Simulation summary

1. Pd8Al2Ge in C2/m: r2SCAN absorption of a small sphere in water (400 to 700 nm) 21 μm²/μm³, absorption of a small sphere in water (700 to 1350 nm) 5.9 μm²/μm³
2. O₄SiSr₂ in P2₁/m: r2SCAN shifted to the HSE06 gap refractive index at long wavelengths 1.70, electronic permittivity 2.88, refractive index at 589 nm 1.71, birefringence at long wavelengths 0.030, birefringence at 589 nm 0.030, Abbe number 60; vs experiment: O4SiSr2 (P21/c): refractive index 1.7275 (at 589 nm, least principal value, immersion)
3. CuNiPt in P4/nmm: r2SCAN log moment slope with log volume 1.05, hydrostatic bulk modulus 205 GPa
4. Au₂NOSc₆ in Fm-3m: r2SCAN shear modulus 75.4 GPa, Young's modulus 189 GPa, Poisson ratio 0.26, density 6.91 g/cm³, hydrostatic bulk modulus 129 GPa, universal anisotropy index 0.01
5. Na₃O₄Ru in C2/m: r2SCAN net magnetic moment 0.0 μB/atom
6. Cl₄CoCsNa in P2₁/m: r2SCAN+U+rVV10 nearest neighbours (Co–Cl) 2.24 Å, nearest neighbours (Na–Cl) 2.71 Å, nearest neighbours (Cs–Cl) 3.29 Å
7. BaCuF₈Hg₂ in P-1: r2SCAN nearest neighbours (Cu–F) 1.86 Å, nearest neighbours (Hg–F) 2.27 Å, nearest neighbours (Ba–F) 2.55 Å
8. Ge₅Mg₉ in R-3: r2SCAN energy above hull 68 meV/atom, cohesive energy 2.76 eV/atom, density 3.45 g/cm³